First-principles data

orthorhombic caesium dihydrogen phosphate (No. 43) by DFT-HSE06 => volume 15.1 Å³/atom; vs observed: CsH2PO4 (P21/m): volume = 14.67 Å³/atom (diffraction)
trigonal Al2 C2 Nb1 Zr3 (No. 156), (11-20) facet, 8.1 Å thick film by r²SCAN+D3(BJ) => work function 2.96 eV
tetragonal Al6 As7 Ga1 (No. 119), neutral Al-on-As antisite (Al_As) (site 1 of 4), 28-site supercell by DFT-PBEsol (remark: doubtful) => net spin moment of the cell 0.484 μB, largest spin moment on one atom 0.072 μB
V5Ru2 (C2/m) by PET-MAD-S 1.6 (machine-learned potential) => formation energy -0.34 eV/atom
tetragonal In1 Pt1 Rh2 (No. 139), (100) facet, 6.0 Å thick film by DFT-r2SCAN => work function 4.88 eV
hexagonal Ba3 Mn1 N3 (No. 176), (0001) facet, 5.4 Å thick film by r²SCAN+rVV10 => work function 2.40 eV
D019 trititanium aluminide, (10-10) facet, 19.7 Å thick film by MGGAC => work function 3.52 eV
VSn2Se6 (P-31m), sheet, 1 layer by r²SCAN+rVV10 => work function 6.01 eV